DFT results

Calculations on HfTi₃N₄ (Cmmm, #65) with the bands' velocities (r²SCAN, with PBEsol's spin-orbit correction) yield a r2SCAN plasma frequency of 6.94 eV.
With TASK, we obtain for Ba₃Sn₂O₇ (I4/mmm, #139) a theoretical bandgap of 3.33 eV.
Calculations on HfTa₃C₄ (Cmmm, #65) with r²SCAN, for the best-conducting or the mean polarisation (remark: above a zero of ε1 at 2.41 eV that is too damped to count) yield a ħω_p of the lowest plasmon (most conductive polarisation or polarisation average) of 23.18 eV.
With r²SCAN, we obtain for Gd₃ONSe₂ (C2/m, #12) a shear modulus μ of 42 GPa and a Young's modulus of 107 GPa.
With r²SCAN, we obtain for CdSiAsP(012) surface (I2₁2₁2₁, #24) a γ_surf of 0.72 J/m².
Calculations on BaCu₂SnS₄ (P3₁21, #152) (temperature: 900, bands: hse06, carriers: holes, doping: 19) with perturbation theory (r²SCAN) yield a high-frequency dielectric constant ε∞ used in the AMSET calculation of 7.9.
With r²SCAN, we obtain for MnScGaS4 (Pnma) a phonon mean free path at 50% cumulative lattice thermal conductivity at room temperature (BTE, r2SCAN) of 51.1 nm and a 4ph scattering rate Γ_4ph normalised by the total rate for heat-carrying modes at room temperature (BTE with r2SCAN force constants) of 7.0 %.
Calculations on the (211) surface of Sr3N2 (Ia-3) with r²SCAN+rVV10 (remark: may be polar) yield a γ_surf of 0.81 J/m².
Calculations on BaGa2O4 (P63) with HSE yield a theoretical smallest direct band-gap energy Eg,dir of 4.87 eV, a density of 5.12 g/cm3 and an energy relative to competing phases of -12 meV/atom.
With r²SCAN, we obtain for HoMg₂Co₉(01-15) surface (R-3m, #166) a γ_surf of 1.93 J/m².
Calculations on Ge₂Se₃ (R-3m, #166) with optB86b-vdW yield a heat of formation of -0.21 eV per atom.
With r²SCAN, we obtain for Zr₄N₃ (C2/m, #12) a net magnetic moment μ of 0.00 μ_B/atom.
With HSE, we obtain for CdZn₃S₄ (P-43m, #215) a theoretical bandgap of 2.99 eV. When Cd0.25Zn0.75S (alloy, P63mc) is measured, the band gap is 3.2 eV (film, optical absorption).
With isotropic Eliashberg theory in r²SCAN, we obtain for Sc₅O₆ (C2/m, #12) a Tc obtained from the isotropic Eliashberg equations with the r²SCAN functional of 5.9 K.
With r²SCAN, we obtain for LuSc(BO3)2 (R-3) an ε∞ (r2SCAN) of 3.44.
With HSE, we obtain for WO3 (Pbcm) a volume per atom of 13.9 A^3/atom. In the lab, WO3 (P21/c) shows a volume of 13.22 Å³/atom (diffraction).